First-principles data

compound; symmetry; case; lab value; theory; remark; result
InN; #194; -; InN (P63mc): volume = 15.39 Å³/atom (diffraction); PBE+D3(BJ); -; volume 13.3 Å³/atom
Li3GeC2; Imm2; -; -; PBEsol; doubtful: it includes the strain energy of another functional's geometry; energy of formation 0.38 eV/atom
cubic PbTiO3; #221; -; PbTiO3 (tetragonal perovskite, P4mm): bulk modulus = 88 GPa (single crystal, Brillouin light scattering); PBEsol; -; bulk modulus 190 GPa
PtNiSi2; #26; -0.75% biaxial strain in the (001) plane; -; PBE; -; "longest distance from Si to its first shell of neighbours 2.762 Å; strain normal to the (001) plane 0.620 %"